HSE06 predicts that LuScO4 in Cm (with the lattice vectors of LuYO4) has a calculated energy gap of 5.2 eV.

LDA+SOC gives CaYAsS in R3m a calculated energy gap of 0.2 eV.

HSE06 gives Sr2AuAs in R-3m a calculated energy gap of 0.6 eV.

MS-PBEl predicts that PbBi2HfO6 in R3 has a calculated direct gap Eg,dir of 2.828 eV.

PET-OMat-S (machine-learned potential) predicts that HfNiCuIn in F-43m (under biaxial strain of -2% in the (001) plane) (remark: without LO-TO splitting) has a maximum zone-center phonon frequency (no LO-TO splitting) of 184 cm^-1.

HSEsol gives GeRu2O6 in P-31m (remark: doubtful; without LO-TO splitting) a maximum zone-center phonon frequency (no LO-TO splitting) of 706 cm^-1.

PBEsol predicts that Ti10CdIn in C2/m has a mean density of states in a window of roughly ±0.4 eV centred on EF of 1.324 states/eV per atom.

HSE06 gives Ba3InO in Pm-3m (+3% biaxial strain in the (001) plane, other dimensions held) a calculated energy gap of 0.0 eV.

HSE06 predicts that HfZr2TiO8 in Cmmm has a calculated direct gap Eg,dir of 4.239 eV.

rVV10 gives Tl3TeCl in C2/m (remark: without LO-TO splitting) a maximum zone-center phonon frequency (no LO-TO splitting) of 128 cm^-1.

r2SCAN predicts that platinum (Pt) in R-3m has an atomic volume of 15 Å³ per atom. In the lab, Pt (Fm-3m) shows a volume of 15.09 Å³/atom (diffraction).

r2SCAN gives CuAgHgI4 in I-4 a calculated energy gap of 1.1 eV.

PBEsol predicts that BaCaAlAu2 in I-4m2 has a (ρλ)_ab of 15.03 10⁻¹⁶ Ω m², a ρλ product along [001] of 27.75 10⁻¹⁶ Ω m² and a Poisson's ratio νH in the Hill approximation of 0.385.

PBEsol predicts that ScInS2 in R-3m (under biaxial strain of -0.5% in the (0001) plane) has an atomic volume of 21 Å³ per atom.

SCAN+rVV10 gives La4Ni2Zn2BC in I4/mmm a mean density of states in a window of roughly ±0.4 eV centred on EF of 0.691 states/eV per atom.

MACE-MPA-0 (machine-learned potential) gives KGeTaO5 in C2/c (remark: without LO-TO splitting) a maximum zone-center phonon frequency (no LO-TO splitting) of 898 cm^-1.

PET-OMat-S (machine-learned potential) gives Mo2IrSi3 in P4/mmm (under biaxial strain of +2% in the (110) plane) a lowest zone-center optical phonon frequency (negative if imaginary) of -31.63 cm^-1.

HSE06 predicts that Ba2SrCaS4 in P2/m (+0.75% uniaxial strain along [100]) (remark: without LO-TO splitting) has a maximum zone-center phonon frequency (no LO-TO splitting) of 250 cm^-1.

TPSS gives Al3AsSb2 in I-4m2 a hole effective mass (harmonic mean over directions) of 0.203 m₀.

PBEsol predicts that SnZrI6 in R-3 has a maximum phonon frequency at Γ (simulation cell) of 161.0 cm^-1.

HSEsol predicts that Hf2H4SeS3 in Cm has a calculated energy gap of 1.6 eV.

PET-OMat-S (machine-learned potential) predicts that Nb2RuN in P-6m2 has a lowest zone-center optical phonon frequency (negative if imaginary) of 80.12 cm^-1.

LAK gives RuTe2 in Pa-3 (at 3 GPa) an atomic volume of 23 Å³ per atom. In the lab, RuTe2 (Pa-3) at ambient pressure shows a volume of 21.75 Å³/atom (diffraction).

PBEsol predicts that TaPO5 in P4/nmm (external pressure of 10 GPa) (remark: without LO-TO splitting) has a maximum zone-center phonon frequency (no LO-TO splitting) of 1219 cm^-1.